Pt₂Al (P6₃/mmc); DFT (r2SCAN); formation enthalpy: -0.84 eV per atom [experiment: Pt2Al (Pmma): formation enthalpy -264 kJ/mol (quoted from the de Boer 1988 and Pretorius 1991 compilations)]
MgP₂H₈ (P3̄m1); DFT (PBEsol) (remark: doubtful: it includes the strain energy of another functional's geometry); formation enthalpy: 0.33 eV per atom
Cu₂SbCl (P3m1); PET-MAD-S 1.6 (machine-learned potential) (remark: doubtful: it includes the strain energy of another functional's geometry); formation enthalpy: -0.10 eV per atom
In₃GaN₄ (Pm); PET-MAD-S 1.6 (machine-learned potential); formation enthalpy: -0.23 eV per atom
BaCu3Ru4O12 (Im-3); vdW-DF-C09 (remark: doubtful); formation enthalpy: -1.32 eV per atom
RbMnF5 (Pmc21); PBE+U; formation enthalpy: -2.78 eV per atom
CdHgS₂ (P3m1); DFT (PBEsol); formation enthalpy: -0.39 eV per atom
PtNi₃SiGe₃ (Pm); MACE-MPA-0 (machine-learned potential); formation enthalpy: -0.38 eV per atom
Sr2PbSnO6 (P4/mmm); DFT (r2SCAN) (remark: doubtful: it includes the strain energy of another functional's geometry); formation enthalpy: -2.17 eV per atom
Hf2CoPt3Si4 (C222); DFT (LDA) (remark: doubtful: it includes the strain energy of another functional's geometry); formation enthalpy: -0.78 eV per atom
Ti₃VSi₂Ge₂ (Pmmm); AM05 (remark: doubtful: it includes the strain energy of another functional's geometry); formation enthalpy: -0.49 eV per atom
In₄ISe₂S (Cm); DFT (PBE); formation enthalpy: -0.34 eV per atom